Simulation summary

Al1 As2 B2 Sb1 (space group Cm) by PET-OMAD-S (machine-learned potential) (remark: doubtful: it relaxed to a cell whose proportions differ from the given one's by over 8%) -> B0 94 GPa
thorium mononitride, film, in (001) orientation,, ca. 13 Å thick by DFT-PBEsol -> E_vac − EF 1.78 eV
O6 Sr1 Ta3 (space group R3m) by DFT-r2SCAN -> density of states within about 0.4 eV of the Fermi energy 0.387 states/eV per atom
ilmenite-type calcium stannate, tellurium at the tin position (Te_Sn), substituted fraction x = 1/6 by DFT-r2SCAN -> computed largest gap near EF 1.959 eV, computed E_LUMO − E_HOMO 1.959 eV; vs measured: undoped CaSnO3 (R-3): band gap = 4.4 eV (powder, optical absorption)
SrMnGe (space group P4/nmm) by DFT-PBEsol -> density of states within about 0.2 eV of the Fermi energy 0.661 states/eV per atom, spin polarization near the Fermi level -28.84 %, largest atomic spin magnetic moment 2.287 Bohr magnetons; vs measured: ordered moment = 3.29 μB (for Mn, at a low temperature, by neutron diffraction)
C1 Mg1 Sc1 Y2 (space group P4/mmm), neutral magnesium-on-scandium antisite (Mg_Sc), cell size N_atoms = 40 by DFT-r2SCAN -> average outward breathing displacement of the defect's nearest neighbours 0.036 Å, maximum host-atom displacement 0.057 Å
Cu2RhSe4 (space group P2/m), (001) surface, 17.1 Å film by HSEsol -> computed energy band gap 0.00 eV
wurtzite magnesium telluride, iridium at the magnesium position (Ir_Mg), 6.25% Ir-doped by DFT (LDA) -> net spin magnetic moment per cell 3 Bohr magnetons, largest atomic spin magnetic moment 1.456 Bohr magnetons
ScRuPtSn (space group I-4m2), neutral Ru-on-Sc antisite, 32-atom cell, from the pure elements by SevenNet-0 (machine-learned potential) -> energy of formation 3.31 eV
Co1 Fe4 Si1(110) (space group P4/mmm), 7.9-Å-thick slab by HISS -> computed energy band gap 0.00 eV
Co1 Fe2 Ni1(110) (space group Pmmm), 6.1-Å-thick slab by vdW-DF2 -> E_vac − EF 4.84 eV
Cl6 K2 Sc1 Tl1 (space group R3), barium at the potassium position (Ba_K) (site 1 of 2), substituted fraction x = 1/8 by DFT-HSE06 (remark: doubtful: it includes the strain energy of another functional's geometry) -> substitution energy -0.01 eV
Al7 As1 Ga1 P7 (space group Cm), silicon at the aluminum position (Si_Al) (site 5 of 7), 7.14% Si-doped by DFT-HSE06 -> computed largest gap near EF 1.897 eV, computed E_LUMO − E_HOMO 0.000 eV
Ag11 Au1 Sn4 (space group Pm), pair in the close arrangement by HSE03 (remark: doubtful) -> density of states within about 0.4 eV of the Fermi energy 0.257 states/eV per atom
Fe5 Mn1 Ni4 (space group Pmmm) by DFT-r2SCAN -> density of states within about 0.4 eV of the Fermi energy 0.665 states/eV per atom, spin polarization near the Fermi level -55.13 %, largest atomic spin magnetic moment 3.474 Bohr magnetons
Ca1 P1 S3 (space group R-3), two-dimensional structure, 3 layers thick by r2SCAN+D3(BJ) -> E_vac − E_CBM 3.94 eV
As1 In4 P2 Sb1 (space group Cm), selenium at the arsenic position (Se_As) (site 2 of 2), substituted fraction x = 1/6 by DFT-r2SCAN -> computed E_LUMO − E_HOMO 0.000 eV
2H-niobium disulfide, fluorine at the sulfur position (F_S), substituted fraction x = 1/16 by rVV10 -> density of states within about 0.4 eV of the Fermi energy 0.657 states/eV per atom
thortveitite-type indium disilicate, germanium at the indium position (Ge_In), substituted fraction x = 1/6 by DFT-r2SCAN -> net spin magnetic moment per cell 1 Bohr magnetons, largest atomic spin magnetic moment 0.268 Bohr magnetons
Si5 Sn1 (space group Cmc2_1), neutral vacancy on the tin sublattice (V_Sn), cell size N_atoms = 36 by DFT-r2SCAN -> average outward breathing displacement of the defect's nearest neighbours -0.271 Å, maximum host-atom displacement 0.650 Å
Mo1 Ta1 (space group P4mm) by DFT-r2SCAN -> density of states within about 0.4 eV of the Fermi energy 0.672 states/eV per atom
LuTeH (space group P-6m2), (11-20) surface, 9.6 Å film by DFT-HSE06 -> surface formation energy 0.77 J/m2
Al3 Cu2 Ga1 (space group P-4m2), neutral vacancy on the aluminum sublattice (V_Al) (site 3 of 3), 48-atom cell, chemical potentials of the pure elements by optB88-vdW (remark: doubtful: it includes the strain energy of another functional's geometry) -> energy of formation 1.69 eV
Cd2 Hg1 Te3 (space group Cc) by DFT-HSE06 -> formation energy -0.48 eV/atom